According to r2SCAN, CdGe2O5 (P-1) has a K0 of 139 GPa.
According to r2SCAN, Ti3Si2N6 (R-3m) has a K0 of 119 GPa.
According to r2SCAN+rVV10, Cd2Sn2TeI6 (P-3m1) has a K0 of 19 GPa.
According to r2SCAN, Sc6Nb3C8 (P-31m) has a K0 of 184 GPa.
At the r2SCAN level, Zr2O (P-3m1) shows a K0 of 172 GPa.
At the r2SCAN level, Ca2Ti3Ge4 (P21/c) shows a K0 of 89 GPa.
At the r2SCAN level, CoBe (Pm-3m) shows a K0 of 208 GPa.
According to r2SCAN, YSc2Ge6SbTe12 (C2/m) has a K0 of 33 GPa.
According to r2SCAN+rVV10, Y2ZrO4F2 (P-3m1) has a K0 of 173 GPa.
At the r2SCAN level, SrCu2ThS4 (P2/m) shows a K0 of 50 GPa.
According to r2SCAN+rVV10, Li4CdTe3 (C2221) has a K0 of 29 GPa.
At the r2SCAN level, PrRu4As12 (Im-3) shows a K0 of 137 GPa.
At the r2SCAN level, PtHf8As4Te8 (R-3m) shows a K0 of 66 GPa.
At the r2SCAN level, KCuIr2O6 (P-31m) shows a K0 of 57 GPa.
At the r2SCAN+rVV10 level, thallium indium disulfide-III shows a K0 of 57 GPa.
According to r2SCAN, Nb3Te4 (P63/m) has a K0 of 62 GPa. Measurements on it find a bulk modulus of 70 GPa (synchrotron powder X-ray diffraction in a diamond anvil cell).